r2SCAN+SOC predicts that K2 P1 Rb1 (Pm-3m) (remark: doubtful: it includes the strain energy of another functional's geometry) has an E − E(Fm-3m ordering) of 230.2 meV/atom.
SevenNet-0 (machine-learned potential) gives C1 N1 Na1 O1 (R3m) (biaxially strained by +1.2% in the (0001) plane) a volume of 15.0 Å³ per atom. In the lab, unstrained C1 N1 Na1 O1 (R3m) shows a volume of 13.93 Å³/atom (diffraction).